We ran rev-vdW-DF2 on a 2D form of Ni<sub>2</sub>SbTe<sub>2</sub> (P6<sub>3</sub>/mmc) (2 layers) and found that its work function Φ is 4.9 eV. We ran hybrid DFT (HSE06) on a 2D form of Hg<sub>2</sub>SiO<sub>4</sub> (Fddd) (2 layers) and found that its theoretical smallest valence-to-conduction band gap at the same k-point is 4.531 eV. When CdSe (P4/nmm) is calculated with PBE+D3(BJ), the mean atomic volume is 24 Å³ per atom. Experiment gives CdSe (P63mc) a volume of 28.05 Å³/atom (diffraction). We ran PBE+D3(BJ) on a Bi-for-Sn substitution (BiSn) in SnPtTe<sub>4</sub> (P2/m) (1 in 4) and found that its a-axis length is 5.356 Å, its lattice constant b is 4.146 Å, its c-axis length is 7.368 Å, its mean distance between the dopant and its 6 nearest neighbours is 3.068 Å and its relative change in volume per atom is 1.119 %. We ran DFT-PBE on an Al-for-Sn substitution (AlSn) in ordered Sn<sub>0.125</sub>Si<sub>0.875</sub> (R3) (12.5% Al) and found that its a-axis length is 9.730 Å, its c-axis length is 5.798 Å, its mean distance between the dopant and its 4 nearest neighbours is 2.505 Å and its relative change in volume per atom is -0.346 %. When a (110)-oriented zinc-blende Si<sub>0.5</sub>Ge<sub>0.5</sub> surface (3.9 Å film, hydrogen-capped) is calculated with DFT (r2SCAN), the CBM depth below vacuum is 2.7 eV. When a (110)-oriented ordered Hf<sub>0.5</sub>Zr<sub>0.5</sub>O<sub>2</sub> surface (I4<sub>1</sub>/a) (7.1 Å film) is calculated with DFT-PBEsol, the theoretical VBM–CBM gap is 3.5 eV. We ran DFT-PBEsol on a (10-10)-oriented L11 NiCu surface (R-3m) (5.7 Å film) and found that its surface energy is 2.3 J m-2.